Simulation summary

Q: What does DFT (PBEsol) give for Fe2TiHf (P4/mmm)?
A: The net spin moment is 0.00 μB per atom.

Q: What does HSE06 hybrid DFT give for Y8AlSi2O16(AsO4) (P1)?
A: The calculated minimum vertical gap between the valence and conduction bands is 5.92 eV and the calculated Eg^SOC is 5.90 eV.

Task: estimate the r2SCAN+rVV10 result for the (0001) surface of CaIn2As2 (P63/mmc).
Answer: surface formation energy 1.03 J m⁻²

Task: estimate the r2SCAN meta-GGA result for Bi13InPd7 (R3).
Answer: crystal density 10.89 g/cc, decomposition energy (negative if stable) 16 meV atom⁻¹, cohesive energy (E_coh) 3.12 eV/atom and density of states at the Fermi level 0.33 per eV per atom

Task: estimate the r2SCAN meta-GGA result for the (001) surface of Hf4AsN4Te (P2/m).
Answer: surface formation energy 0.79 J m⁻²

Task: estimate the r2SCAN meta-GGA result for NaBa4SiS4 (I-4).
Answer: E_form -1.92 eV/atom

Q: What does r2SCAN meta-GGA give for TaS (P-6m2)?
A: The net spin moment is 0.00 μB per atom.

Task: estimate the r2SCAN+rVV10 result for Na12(CN2)5 (C2/m).
Answer: E_form -0.53 eV/atom

Q: What does r2SCAN meta-GGA give for the WTl2O6(01-11) surface (P321)?
A: The surface formation energy is 0.76 J m⁻².

Q: What does r2SCAN+rVV10 give for In4SnSe2S6 (Pmma)?
A: The crystal density is 4.87 g/cc, the decomposition energy (negative if stable) is 6 meV atom⁻¹ and the cohesive energy (E_coh) is 3.61 eV/atom.

Q: What does r2SCAN+rVV10 give for AcAsS (Pnma)?
A: The net spin moment is 0.00 μB per atom.

Q: What does DFT (PBEsol) give for Zn2Ru2ZrSc2 (I4/mmm)?
A: The mean atomic volume is 16.6 A^3/atom.

Task: estimate the r2SCAN+U result for WCu16Y7O32 (P1).
Answer: compression modulus 179 GPa

Q: What does r2SCAN+rVV10 give for Bi4CaO9 (P2/c)?
A: The shear modulus G is 43 GPa and the elastic modulus is 109 GPa.

Task: estimate the r2SCAN+D4 result for SbTe5 (C2221).
Answer: compression modulus 14 GPa

Q: What does r2SCAN meta-GGA give for a neutral vacant Ti site in TiKON (Pbca) (at the Ti-rich extreme)?
A: The defect formation energy is 7.80 eV.

Q: What does r2SCAN+rVV10 give for SnZn11Te8Se4 (P1)?
A: The mean atomic volume is 26.8 A^3/atom.

When SnCu3 (Cmcm) is measured, the volume is 14.29 Å³/atom (293 K, diffraction).
Task: estimate the r2SCAN+rVV10 result for SnCu3 (P63/mmc).
Answer: mean atomic volume 13.8 A^3/atom

Task: estimate the r2SCAN meta-GGA result for a dilute Al solute in ReB2-type MnB2 (P63/mmc).
Answer: solution energy of Al on the B site 3.17 eV, enthalpy of solution of Al substituting for B at the solubility limit 3.36 eV and volume change per Al atom substituting for B 10.0 Å³

Task: estimate the HSE06+D3 result for AlGaSc2S6 (R3m).
Answer: E_form -1.59 eV/atom

Task: estimate the r2SCAN meta-GGA result for Sc2CsSe3 (P-3m1).
Answer: mean atomic volume 26.0 A^3/atom

Task: estimate the revTPSS result for Al3ZnFe4 (I4/mmm).
Answer: mean atomic volume 11.8 A^3/atom

Task: estimate the r2SCAN meta-GGA result for the (109) surface of ZrNi3P3 (I4/mmm) (no spin).
Answer: vacuum work function 4.63 eV

Task: estimate the r2SCAN meta-GGA result for LaLu2O3N (Pnma).
Answer: compression modulus 140 GPa